First-principles data

We ran LDA on ordered W₀.₅Mo₀.₅Te₂ (space group No. 187) (remark: doubtful) and found that its hole mass (harmonic mean over directions) is 0.438 m_e.
We ran PBEsol on WMo₃S₃Te₅ (space group No. 6) (under biaxial strain of +0.8% in the (001) plane) and found that its hole mass (harmonic mean over directions) is 1.486 m_e.
When MnO2 (rutile, P42/mnm) is measured, the ordered moment is 2.34 μB (for Mn, neutron scattering). When MnO₂ (space group No. 102) is calculated with PBE, the hole mass (harmonic mean over directions) is 2.109 m_e and the largest spin moment on one atom is 2.514 μB.
We ran PBEsol on Ti₂Si₃C₅ (space group No. 156) (+2.4% uniaxial deformation along [1-100]) (remark: doubtful) and found that its hole mass (harmonic mean over directions) is 0.683 m_e.
When Mg2ZnO3 (space group P-3m1) (+0.5% biaxial strain in the (11-20) plane) is calculated with SCAN, the hole mass (harmonic mean over directions) is 1.114 m_e.
We ran PBE on InGa₂N₃ (space group No. 8) ((100) biaxial strain, ε∥ = +2%, ε⊥ = 0) and found that its hole mass (harmonic mean over directions) is 0.162 m_e, its energy relative to the unstrained cell is 10.74 meV/atom and its mean in-plane stress, positive in tension is 6.454 GPa.
When GeTeO₄ (space group No. 65) (under 20 GPa) is calculated with PBE+SOC (remark: doubtful: the gap is so narrow that the bands may be inverted), the hole mass (harmonic mean over directions) is 0.588 m_e.
When LaYAl2O6 (space group R32) is calculated with AM05 (remark: doubtful), the hole mass (harmonic mean over directions) is 0.972 m_e.